Computed values

* Lu2WMo intermetallic (P4mm), on the lattice of Sc2WMo: HSE06 near-Fermi-level density of states (DOS, window half-width ≈ 0.2 eV) 0.474 states/eV per atom, mean magnitude of the group velocity on the Fermi surface 4.980 10⁵ m/s
* NbRu2Pt intermetallic (P4/mmm): MS-PBEl near-Fermi-level density of states (DOS, window half-width ≈ 0.2 eV) 0.679 states/eV per atom, mean magnitude of the group velocity on the Fermi surface 4.838 10⁵ m/s
* BaHfRhP2 (F222): SevenNet-l3i5 (machine-learned potential) atomic volume 22.3 A^3/atom
* ZrIrAgAl intermetallic (F-43m): GGA-PBEsol near-Fermi-level density of states (DOS, window half-width ≈ 0.2 eV) 0.702 states/eV per atom, mean magnitude of the group velocity on the Fermi surface 3.571 10⁵ m/s
* HfZrAuAg intermetallic (P4mm): GGA-PBEsol C13 112.7 GPa, C33 191.4 GPa, C44 85.26 GPa, orientationally averaged unscreened plasma frequency 4.372 eV, bare in-plane plasma frequency ωp,ab 4.491 eV, ħω_p,c 4.124 eV
* indium gallium antimonide In4GaSb5 (Imm2): optB88-vdW (remark: doubtful: it includes the strain energy of another functional's geometry) formation energy per atom -0.10 eV per atom
* cuprous sulfide (C2/m): rVV10 lowest optical-branch frequency at the BZ center (negative for an imaginary mode) -72.00 cm^-1
* delafossite silver indium oxide, -3% uniaxial strain along [11-20]: GGA-PBEsol (remark: without LO-TO splitting) ω_max(Γ) 605 cm^-1; vs measured: unstrained AgInO2 (3-layer polytype, R-3m): highest zone-centre phonon 614 cm⁻¹ (powder, Raman)
* CsKLa2O4 (P-6m2): PET-OMat-S+D3(BJ) (machine-learned potential) lowest optical-branch frequency at the BZ center (negative for an imaginary mode) 34.49 cm^-1, average κL at 300 K 3.830 W m-1 K-1, lattice thermal conductivity perpendicular to the c axis at 300 K 4.939 W m-1 K-1, phonon thermal conductivity along the c-axis at 300 K 1.614 W m-1 K-1, mean phonon thermal conductivity κph at 300 K, excluding phonon-isotope scattering 3.838 W m-1 K-1
* PdZn5 intermetallic (P-62m): GGA-PBEsol near-Fermi-level density of states (DOS, window half-width ≈ 0.2 eV) 0.254 states/eV per atom, orientationally averaged unscreened plasma frequency 7.803 eV, bare in-plane plasma frequency ωp,ab 7.472 eV, ħω_p,c 8.426 eV, direction-averaged ρλ 9.149 10⁻¹⁶ Ω m², ρλ figure of merit for basal-plane transport 9.758 10⁻¹⁶ Ω m²
* A15 Nb3Ge (Pm-3n), +3% uniaxial strain along [001], other dimensions held: OFR2 calculated band-gap energy 0.00 eV; vs measured: unstrained Nb3Ge (Pm-3n): band gap 0 eV (a metal, no gap)
* Sc3Te2Se (P-3m1): r²SCAN (remark: without LO-TO splitting) ω_max(Γ) 235 cm^-1
* GeSe5Sn4 (I4): SevenNet-l3i5 (machine-learned potential) lowest optical-branch frequency at the BZ center (negative for an imaginary mode) -38.02 cm^-1
* lithium cadmium bromide Li2CdBr4 (P-42m): PBEsol+U+D3(BJ)-ATM lowest optical-branch frequency at the BZ center (negative for an imaginary mode) 44.04 cm^-1, one-third of the trace of the high-frequency dielectric tensor 3.430, long-wavelength index of refraction (isotropic average) 1.852, ne − no -0.006
* SrNiAuZn2 (Cmcm): r²SCAN formation energy per atom -0.35 eV per atom
* AlCd4InSi2Sr2 (C2): r²SCAN unit cell dimension a 6.356 Å, b 11.86 Å, c-axis lattice parameter 6.342 Å, mass density 5.720 g/cm3, avg. NN distance rNN 2.814 Å, β angle of the conventional unit cell 92.29 deg
* ScAgSe2 (P-421m): RS-DDH calculated band-gap energy 1.19 eV
* Pt3Ag2Cu (P-3m1): HSE06 near-Fermi-level density of states (DOS, window half-width ≈ 0.2 eV) 0.311 states/eV per atom, polycrystalline shear modulus in the Voigt-Reuss-Hill approximation 63.37 GPa, Hill Young's modulus EH 170.3 GPa, C11 323.2 GPa, C12 128.6 GPa, C13 116.3 GPa
* calcium gold telluride CaAu2Te2 (P-3m1): r2SCAN+D3(BJ) mass density 8.186 g/cm3, avg. NN distance rNN 2.789 Å, unit cell dimension a 4.610 Å, c-axis lattice parameter 7.595 Å, average distance from the Ca site to its 12 nearest neighbors 3.302 Å
* rubidium scandium oxide RbScO2 (P63/mmc), +1% uniaxial strain along [1-100]: GGA-PBEsol (remark: without LO-TO splitting) ω_max(Γ) 580 cm^-1
* potassium lanthanum silver iodide K2LaAgI6 (P-3m1): HSE06 (remark: without LO-TO splitting) ω_max(Γ) 144 cm^-1
* Hg5MgS2Te4 (P3m1): MACE-MPA-0 (machine-learned potential) atomic volume 33.4 A^3/atom
* barium lead tantalum oxide Ba3PbTa2O9 (P-3m1): r²SCAN formation energy per atom -2.97 eV per atom
* strontium copper silicide SrCuSi (P-6m2): r²SCAN electron-phonon resistivity at 300 K 18.0 micro-ohm cm